First-principles data

According to HSE06, In<sub>3</sub>Se<sub>2</sub> in #43 has an electronic density of states near the Fermi level (within about 0.4 eV) of 0.175 states/eV per atom.
At the HSE06 level, an aluminum atom occupying a silicon lattice site (Al<sub>Si</sub>) (7-fold site) in Pd<sub>2</sub>AuSi<sub>4</sub> in #166 (on 1 of 28 sublattice sites) shows an electronic density of states near the Fermi level (within about 0.4 eV) of 0.264 states/eV per atom.
At the PET-OMat-S (machine-learned potential) level, AlSnS<sub>2</sub> in #140 shows an elastic constant C<sub>44</sub> of 10.99 GPa, a Hill-averaged Poisson ratio of 0.342, a longitudinal wave velocity of the polycrystalline aggregate of 3.994 km/s, a v<sub>t</sub> (polycrystal) of 1.959 km/s and a Debye temperature from elastic constants of 226.7 K.
According to HSE06, the LaNiAl<sub>4</sub>Ge<sub>2</sub> (10-10) surface in #166 (3.6 Å thin film) has an E<sub>vac</sub> − E<sub>F</sub> of 4.28 eV.
At the PBEsol level, the neutral tantalum vacancy (V<sub>Ta</sub>) (11-fold site) in TaRuB in #51 (36-atom simulation cell) shows an electronic density of states near the Fermi level (within about 0.4 eV) of 0.361 states/eV per atom.
At the PBEsol level, Ti<sub>2</sub>RuAl<sub>3</sub> in #194 (remark: without LO-TO splitting) shows a highest Γ-point phonon frequency of 552 cm-1.
According to HSE06+BSE, a freestanding sheet of Cu<sub>2</sub>TeCl<sub>6</sub> in #148 (1-layer-thick film) has an electron–hole binding energy of the lowest direct excitonic state of 1.244 eV and an E<sub>opt</sub> (first bright exciton) of 1.665 eV.
According to optB88-vdW, Sc2IrCo in Fm-3m has a magnetic moment of 0.06 Bohr magnetons per atom.
According to r2SCAN, lithium oxide in #136 has a cell volume per atom of 9.3 Å3/atom. Experimentally, Li2O (Fm-3m) has a volume of 8.22 Å³/atom (diffraction).
At the PBEsol level, the Hf<sub>2</sub>Nb<sub>2</sub>C<sub>3</sub> (0 0 1) surface in #12 (16.0 Å thin film) shows an electronic density of states near the Fermi level (within about 0.2 eV) of 0.499 states/eV per atom.
According to HSE06, the Ca<sub>3</sub>FeN<sub>3</sub> (0 0 1) surface in #63 (12.4 Å thin film) (remark: doubtful: it includes the strain energy of another functional's geometry) has a specific surface energy of 0.93 J/m^2.
At the r2SCAN level, GaAlNAs in #17 shows an electronic density of states near the Fermi level (within about 0.4 eV) of 0.144 states/eV per atom.
At the PBEsol level, Ta5NbMo6 in Immm shows an electronic density of states near the Fermi level (within about 0.4 eV) of 0.707 states/eV per atom, a VRH shear modulus G of 90.31 GPa, a VRH-averaged elastic modulus E of 241.3 GPa, a Hill-averaged Poisson ratio of 0.336, a longitudinal wave velocity of the polycrystalline aggregate of 5.233 km/s and a v<sub>t</sub> (polycrystal) of 2.601 km/s.
According to PBEsol, the ZrNbNiP (0 1 0) surface in #11 (3.6 Å thin film) has an electronic density of states near the Fermi level (within about 0.2 eV) of 0.817 states/eV per atom.
According to HSE06, LaPt2Ga in P63/mmc has an electronic density of states near the Fermi level (within about 0.2 eV) of 0.395 states/eV per atom.
According to HSE06, LiCu2TaSe4 in P-42m (remark: doubtful) has a harmonic mean of the directional hole effective masses of 0.743 m_e.